First-principles data

HSE06 hybrid DFT gives Al3Ga2RuSc3 (space group P-62m) an atomic volume of 17.6 Å³ per atom.

PET-OMat-S (machine-learned potential) gives CuK5Sb2 (space group R-3m) an atomic volume of 36.8 Å³ per atom.

vdW-DF2 predicts that Al7P4Sb2As (space group P1) has an atomic volume of 24.7 Å³ per atom.

DFT (PBEsol) predicts that hexagonal TaB2 has an atomic volume of 9.0 Å³ per atom. Measurements on it find a volume of 8.81 Å³/atom (diffraction).

PET-OMat-S (machine-learned potential) predicts that NbSi2C3 (space group Imm2) has an atomic volume of 11.7 Å³ per atom.

DFT (PBEsol) predicts that MgSc2B6 (space group P6/mmm) has an atomic volume of 9.7 Å³ per atom.

r2SCAN meta-GGA predicts that SnSO (space group Imma) has an atomic volume of 18.6 Å³ per atom.

MACE-MPA-0 (machine-learned potential) gives GaAg2SrS4 (space group I-42m) an atomic volume of 22.2 Å³ per atom.